DFT results

PBEsol run on monoclinic Al4Au2Cu (space group C2/m), at 1 GPa finished: cell parameter a = 11.86 angstrom, lattice parameter b = 3.928 angstrom, cell parameter along the c axis = 5.343 angstrom, crystal density = 8.102 g/cm³, avg. NN distance r_NN = 2.493 angstrom, d_avg (Al site to first-shell neighbours) = 2.785 angstrom
r²SCAN+D3(BJ) run on C4H12Br6O4Ta2 (space group P-1), -3% biaxial strain in the (001) plane (remark: doubtful) finished: m_h* (harmonic average over directions) = 3.477 m_0
HSE06+D3(BJ) run on triclinic C6H12AgN2O8 (space group P-1) finished: theoretical E_g = 0.0 eV
r2SCAN run on cubic GeIn2 (space group Fm-3m) finished: mean atomic volume = 27 Å^3/atom
HSE06 run on MnFe3 (space group Pmma), +1.5% uniaxial strain along [100] finished: magnetic moment per atom = 2.9 μ_B/atom
LDA run on C10Br8N2 (space group P21/c), at 2 GPa finished: theoretical E_g = 1.9 eV
LDA run on orthorhombic AlNi2Sr2 (space group Immm) finished: N(E) within ~0.2 eV of E_F = 0.543 states/eV per atom
PBEsol run on tetragonal Fe2NbV3 (space group P4/mmm) finished: mean atomic volume = 13 Å^3/atom
WC run on tetragonal BCd3N3 (space group P4/mmm) finished: elastic constant C33 = 181.9 GPa, elastic constant C44 = 23.61 GPa, ν_H = 0.368, speed of sound (longitudinal, polycrystalline) = 4.915 km/s, transverse wave speed c_T in a polycrystalline solid = 2.243 km/s, Θ_D (elastic) = 317.5 K
MS-B86bl run on tetragonal Al3Co3NbTa (space group P4mm) finished: ΔH_f = -0.2 eV/atom
HSE06+D3 run on triclinic C27H20OS2 (space group P-1) finished: theoretical E_g = 2.6 eV
r2SCAN run on Cs2Ba2AsSb (space group P4mm) finished: G_VRH = 5.20 GPa, Young's modulus (Voigt–Reuss–Hill average) = 13.86 GPa, elastic constant C11 = 25.15 GPa, elastic constant C12 = 4.05 GPa, elastic constant C13 = 10.62 GPa
MACE-MPA-0 (machine-learned potential) run on trigonal Au2Ba3P4Zn2 (space group P-3m1), -3% biaxial strain in the (0001) plane finished: energy difference ΔE with respect to the unstrained lattice = 17.43 meV atom⁻¹, average in-plane stress (tensile positive) = -4.035 GPa
r²SCAN-L run on tetragonal FeNiPt6 (space group P4/mmm) finished: N(E) within ~0.2 eV of E_F = 1.005 states/eV per atom, maximum site-projected spin moment = 3.228 μ_B
r2SCAN run on CaSeF (space group C2/m) finished: mean atomic volume = 21 Å^3/atom
r2SCAN run on tetragonal Cu2S4SnZn (space group I-4), +2.4% biaxial strain in the (110) plane finished: mean atomic volume = 20 Å^3/atom; vs observed: unstrained Cu2S4SnZn (I-4): volume = 20.02 Å³/atom (293 K, diffraction)
PBEsol run on orthorhombic CaGe2Te3 (space group Immm) (remark: doubtful) finished: average electron effective mass = 0.11 m_0
LDA run on rhombohedral Hf2NiPtSi2 (space group R3m) finished: m_h* (harmonic average over directions) = 0.725 m_0
r2SCAN run on monoclinic AgCu2FrS2 (space group C2/m), C2/m order with 33% unlike pairs finished: ΔH_f = -0.6 eV/atom
CHGNet 0.3.0 (machine-learned potential) run on rhombohedral BaBiO3, -1% uniaxial strain along [0001] finished: energy difference ΔE with respect to the unstrained lattice = 0.415 meV atom⁻¹, σ (uniaxial, tension positive) = -0.791 GPa
WC run on KLuO2 (space group P63/mmc) finished: average electron effective mass = 0.39 m_0
HSE06 run on HgZn4S2Te3 (space group Cm) finished: ΔH_f = -0.6 eV/atom
OFR2 run on monoclinic LaNa2O4Y (space group P2/m) finished: ΔH_f = -2.8 eV/atom
MACE-MPA-0+D3(BJ) (machine-learned potential) run on monoclinic C3H5AuClN (space group P2_1/m), at 0.5 GPa (remark: without LO-TO splitting) finished: ω_max(Γ) = 3084 cm⁻¹
WC run on trigonal Al2MoTi3 (space group P-3m1) finished: N(E) within ~0.2 eV of E_F = 0.461 states/eV per atom
evGW0@r²SCAN run on Ga2SSeTe (space group Cm) finished: theoretical E_g = 1.9 eV
PBEsol run on Ta6CrMo5 (space group Immm) finished: mean atomic volume = 16 Å^3/atom
r2SCAN run on tetragonal Ge2Y (space group I4_1/amd) finished: crystal density = 5.991 g/cm³, avg. NN distance r_NN = 2.703 angstrom, cell parameter a = 3.968 angstrom, cell parameter along the c axis = 16.48 angstrom, mean bond length between the Ge site and its 3 nearest neighbours = 2.535 angstrom; vs observed: a = 4.06, c = 13.68 Å (ThSi2 type)
PBEsol run on Ni3Sb (space group P63/mmc), at 5 GPa finished: N(E) within ~0.2 eV of E_F = 0.746 states/eV per atom
MACE-MPA-0 (machine-learned potential) run on trigonal N4Nb2TiV (space group P3m1) (remark: without LO-TO splitting) finished: ω_max(Γ) = 557 cm⁻¹
LAK run on 2H-CuO2Y (space group P6_3/mmc) (remark: doubtful) finished: m_h* (harmonic average over directions) = 3.903 m_0
PET-MAD-S 1.6+D3(BJ) (machine-learned potential) run on trigonal BiBrPo (space group P3m1) finished: G_VRH = 11.89 GPa, Young's modulus (Voigt–Reuss–Hill average) = 30.80 GPa, elastic constant C11 = 48.38 GPa, elastic constant C12 = 15.87 GPa, elastic constant C13 = 17.87 GPa, elastic constant C33 = 30.23 GPa